orthorhombic SnSi3CGe3 (#25) (biaxial ε∥ = -1.2%, (001) plane) was studied in DFT (r2SCAN), where its lattice constant a equals 3.713 Å, its lattice constant b equals 7.617 Å, its lattice constant c equals 5.395 Å, its density equals 4.710 g/cm³, its mean distance to the nearest neighbour equals 2.207 Å and its shortest distance from Sn to its first shell of neighbours equals 2.529 Å.

tetragonal YTaO4 (#115) was studied in DFT-PBE, where its theoretical band gap equals 2.4 eV. Experimentally, YTaO4 (phase not stated) has an optical gap of 5.0 eV (luminescence excitation spectrum).

A 2D slab of W2TeSe3 was studied in PW91, where its theoretical band gap equals 1.4 eV.

monoclinic Ca2Ti2MnO8 (#12) (biaxial ε∥ = -1%, (001) plane) was studied in PET-OMat-S (machine-learned potential) (remark: without LO-TO splitting), where its top optical phonon equals 667 cm⁻¹.

trigonal Ga5AlN6 (#157) was studied in vdW-DF-cx, where its theoretical smallest direct gap equals 2.130 eV.

monoclinic La2ScInO6 (#14) (biaxial ε∥ = +1.2%, (001) plane) was studied in vdW-DF-C09, where its mean electron mass equals 0.61 electron masses.

Within DFT-PBEsol, rhombohedral Hg5S3SeTe (#160) (biaxial ε∥ = -1.5%, (0001) plane) is found to have a lattice constant a of 4.218 Å, a lattice constant c of 53.45 Å, a density of 7.900 g/cm³, a mean distance to the nearest neighbour of 2.579 Å, a shortest distance from Hg to its first shell of neighbours of 2.525 Å and a longest distance from Hg to its first shell of neighbours of 2.808 Å.

orthorhombic TiSiO4 (#65) (under uniaxial strain of +2.4% in the [100] direction) was studied in MACE-MPA-0 (machine-learned potential), where its energy relative to the unstrained cell equals 6.551 meV/atom and its uniaxial stress, positive in tension equals 9.269 GPa.

Within DFT (LDA), rhombohedral Ge3Sn3N8 (#146) (remark: doubtful) is found to have a hole mass (harmonic mean over directions) of 1.706 m_e.

cubic CO2 (#227) was studied in DFT (LDA), where its lowest optical phonon at the zone centre (negative if imaginary) equals -406.8 cm⁻¹, its mean electronic relative permittivity equals 2.863, its long-wavelength refractive index (mean over directions) equals 1.692 and its birefringence (extraordinary less ordinary index) equals 0.000. Experimentally, CO2 (solid, Pa-3) has a refractive index of 1.41 (at 589 nm).

Within DFT-PBEsol, orthorhombic BaGeO3 is found to have a volume of 17 Å³ per atom.

Within SevenNet-l3i5 (machine-learned potential), orthorhombic Ti2WVO8 (#65) (remark: not the ground state) is found to have a volume of 11 Å³ per atom.

tetragonal Zn4SnSiO8 (#82) was studied in DFT (r2SCAN) (remark: doubtful), where its hole mass (harmonic mean over directions) equals 3.150 m_e.

In2Ga2As3Sb (Pm) was studied in PBEsol+D3(BJ), where its volume equals 26 Å³ per atom.

Within DFT-PBEsol, a 2D slab of Sb6STe8 (+1.6% equibiaxial in-plane strain) is found to have an ionization potential of 5.0 eV.

trigonal Mg2ZnO3 (#164) (under uniaxial strain of -3.6% in the [0001] direction) was studied in DFT (r2SCAN), where its static permittivity equals 12.

rhombohedral GaAlNP (#160) was studied in PBEsol+D3(BJ), where its lowest optical phonon at the zone centre (negative if imaginary) equals 112.0 cm⁻¹.

orthorhombic Na2LiS3 (#38) (biaxial ε∥ = -2%, (001) plane) was studied in DFT (r2SCAN), where its hole mass (harmonic mean over directions) equals 0.877 m_e.

orthorhombic NiMn (#38) was studied in r²SCAN+rVV10, where its density of states within about 0.4 eV of the Fermi level equals 0.880 states/eV per atom and its largest spin moment on one atom equals 3.243 μB.

Within DFT (r2SCAN), HfTaPd2Si4 (Pm) (+1% biaxial strain in the (100) plane) is found to have a volume of 16 Å³ per atom.

orthorhombic Al4PSb3 (#65) was studied in DFT (r2SCAN), where its density equals 5.146 g/cm³, its mean distance to the nearest neighbour equals 2.788 Å, its lattice constant a equals 7.021 Å, its lattice constant b equals 14.24 Å, its lattice constant c equals 3.253 Å and its mean distance from the P site to its 8 nearest neighbours equals 2.619 Å.

orthorhombic Cs2Tl2Br3Cl3 (#42) (under uniaxial strain of +1.6% in the [010] direction) was studied in r²SCAN0, where its theoretical smallest direct gap equals 2.920 eV.

orthorhombic InB7N8 (#35) was studied in DFT (LDA) (remark: doubtful: it includes the strain energy of another functional's geometry), where its energy of formation equals -1.0 eV per atom.

Within DFT-PBEsol, MnP-type FeP (biaxial ε∥ = +1.5%, (001) plane) is found to have a lattice constant a of 5.175 Å, a lattice constant b of 3.050 Å, a lattice constant c of 5.652 Å, a density of 6.463 g/cm³, a mean distance to the nearest neighbour of 2.213 Å and a shortest distance from P to its first shell of neighbours of 2.213 Å. Experiment gives FeP (orthorhombic MnP-type, Pnma) a = 5.197, b = 3.099, c = 5.794 Å (300 K, Pnma setting, diffraction, on the paper's own axes). Experiment gives unstrained FeP (Pnma) a density of 6.187 g/cm³ (X-ray).